First-principles data

* MoSe4V (space group P-6m2): PBE DOS within ~0.2 eV of EF 0.210 states/eV per atom, spin polarisation of the electronic states near the Fermi level -35.37 %, largest local spin magnetic moment μ_spin 1.126 μB
* TiPtSe4 (space group P-3m1): PBE DOS within ~0.2 eV of EF 0.280 states/eV per atom
* HfSiV2 (space group Fm-3m), +3% axial strain along [001] at fixed cross-section: LDA (remark: doubtful) DOS within ~0.2 eV of EF 1.043 states/eV per atom, ⟨vF⟩ 1.833 10⁵ m/s
* PtFe (space group P-6m2): SCAN DOS within ~0.2 eV of EF 0.827 states/eV per atom, ⟨vF⟩ 4.003 10⁵ m/s, spin polarisation of the electronic states near the Fermi level -59.03 %, largest local spin magnetic moment μ_spin 3.063 μB [observed: PtFe (CuAuI type, P4/mmm): ordered moment = 2.8 μB (for Fe, 300 K, atomically ordered)]
* VHfTa2Si2 (space group Amm2), at 6 GPa: r2SCAN DOS within ~0.2 eV of EF 0.647 states/eV per atom
* B4N2AsP (space group P1): PBEsol DOS within ~0.2 eV of EF 0.139 states/eV per atom
* Ag2BaGa (space group R-3m), biaxially strained by +0.5% in the (0001) plane: PBEsol DOS within ~0.2 eV of EF 0.558 states/eV per atom, strain-induced change in total energy 0.453 meV per atom, avg. in-plane stress (+ = tension) 0.589 GPa
* Ag3Cu3Al2 (space group Pm), on the lattice of Ag3Cu3Sn2: LDA DOS within ~0.2 eV of EF 0.326 states/eV per atom
* WReSSe3 (space group P3m1), at 4 GPa: r2SCAN+rVV10 DOS within ~0.2 eV of EF 0.435 states/eV per atom, spin polarisation of the electronic states near the Fermi level 22.49 %, largest local spin magnetic moment μ_spin 0.522 μB
* fcc nickel, biaxially strained by +0.8% in the (111) plane: PBE DOS within ~0.2 eV of EF 1.715 states/eV per atom, ⟨vF⟩ 2.730 10⁵ m/s, spin polarisation of the electronic states near the Fermi level -79.51 %, largest local spin magnetic moment μ_spin 0.630 μB, strain-induced change in total energy 1.686 meV per atom, avg. in-plane stress (+ = tension) 3.182 GPa [observed: unstrained Ni (Fm-3m): ordered moment = 0.6 μB (for Ni, reduced to saturation at 0 K)]
* hexagonal palladium silicide: LDA DOS within ~0.2 eV of EF 0.199 states/eV per atom
* HfPtSi2 (space group Pmc21), -1.2% biaxial strain in the (010) plane: LDA (remark: doubtful: it relaxed to a cell whose proportions differ from the given one's by over 8%) DOS within ~0.2 eV of EF 0.459 states/eV per atom, strain-induced change in total energy 2.725 meV per atom, avg. in-plane stress (+ = tension) -2.485 GPa
* vanadium dioxide(R): PBEsol DOS within ~0.2 eV of EF 0.503 states/eV per atom, spin polarisation of the electronic states near the Fermi level 82.17 %, polycrystalline shear modulus in the Voigt-Reuss-Hill approximation 119.5 GPa, Young's modulus (Voigt–Reuss–Hill average) 308.8 GPa, C11 328.3 GPa, C12 242.8 GPa
* ordered Ta0.5Nb0.5Ru3 (space group P4/mmm), uniaxial strain ε = -1.5% along [100]: PW91 DOS within ~0.2 eV of EF 1.165 states/eV per atom
* Bi2PbSn (space group P3m1), biaxially strained by +0.75% in the (0001) plane: LDA DOS within ~0.2 eV of EF 0.292 states/eV per atom
* beta-LiPb (space group Pm-3m), -1.2% uniaxial strain along [110]: PBEsol DOS within ~0.2 eV of EF 0.340 states/eV per atom, ⟨vF⟩ 13.90 10⁵ m/s, strain-induced change in total energy 0.454 meV per atom, longitudinal stress in uniaxial tension (+) or compression (−) -0.547 GPa
* Nb (niobium) (space group Fm-3m): LDA DOS within ~0.2 eV of EF 1.556 states/eV per atom, ⟨vF⟩ 4.928 10⁵ m/s
* In2NSb (space group R3m), uniaxial strain ε = +1.5% along [11-20]: PBEsol DOS within ~0.2 eV of EF 0.351 states/eV per atom, strain-induced change in total energy 0.569 meV per atom, longitudinal stress in uniaxial tension (+) or compression (−) 0.729 GPa
* PtSi2Ti (space group P4/mmm), same cell size and shape as TiNiSi2: BLYP DOS within ~0.2 eV of EF 0.590 states/eV per atom, ⟨vF⟩ 4.229 10⁵ m/s
* L10 NiFe (space group P4/mmm), +1% uniaxial strain along [001]: LDA DOS within ~0.2 eV of EF 0.756 states/eV per atom, ⟨vF⟩ 3.814 10⁵ m/s, spin polarisation of the electronic states near the Fermi level -5.44 %, largest local spin magnetic moment μ_spin 2.268 μB, strain-induced change in total energy 0.716 meV per atom, longitudinal stress in uniaxial tension (+) or compression (−) 2.321 GPa [observed: unstrained NiFe (alloy, Fm-3m): ordered moment = 2.6 μB (for Fe, neutron diffuse scattering)]
* NbMoSe4 (space group P-6m2), -1.2% biaxial strain in the (0001) plane: r2SCAN+rVV10 (remark: doubtful: the differences between the cells may be largely numerical noise or rounding) DOS within ~0.2 eV of EF 0.448 states/eV per atom
* Ba2O6TaTi (space group P4/mmm), uniaxial strain ε = +2.4% along [001]: PW91 DOS within ~0.2 eV of EF 0.247 states/eV per atom
* CNa6S (space group P-6m2): PBEsol DOS within ~0.2 eV of EF 0.227 states/eV per atom
* Ni3Si (trinickel silicide) (space group Fm-3m): PBEsol (remark: doubtful) DOS within ~0.2 eV of EF 0.651 states/eV per atom
* PSe3Ti (space group R-3): LDA DOS within ~0.2 eV of EF 0.789 states/eV per atom, largest local spin magnetic moment μ_spin 0.006 μB, spin polarisation of the electronic states near the Fermi level 10.62 %
* Sr2ZrNbO6 (space group P4/mmm): vdW-DF-cx DOS within ~0.2 eV of EF 0.212 states/eV per atom
* B2Rh3Zr (space group P6/mmm): LDA DOS within ~0.2 eV of EF 0.395 states/eV per atom
* PdNiZn2 (space group P4/mmm): PBEsol DOS within ~0.2 eV of EF 0.426 states/eV per atom, ⟨vF⟩ 5.661 10⁵ m/s
* AlBi3Ga3P (space group Cm), same cell size and shape as Ga3AlPSb3: PBE DOS within ~0.2 eV of EF 0.074 states/eV per atom
* Si2CGe (space group Cm), -0.5% biaxial strain in the (001) plane: r2SCAN DOS within ~0.2 eV of EF 0.346 states/eV per atom
* Ga4InN2Sb3 (space group R3m): r2SCAN DOS within ~0.2 eV of EF 0.183 states/eV per atom
* TiAs (space group Fm-3m): r2SCAN DOS within ~0.2 eV of EF 0.764 states/eV per atom, ⟨vF⟩ 4.502 10⁵ m/s, polycrystalline shear modulus in the Voigt-Reuss-Hill approximation 72.93 GPa, Young's modulus (Voigt–Reuss–Hill average) 183.1 GPa, C11 291.9 GPa, C12 41.16 GPa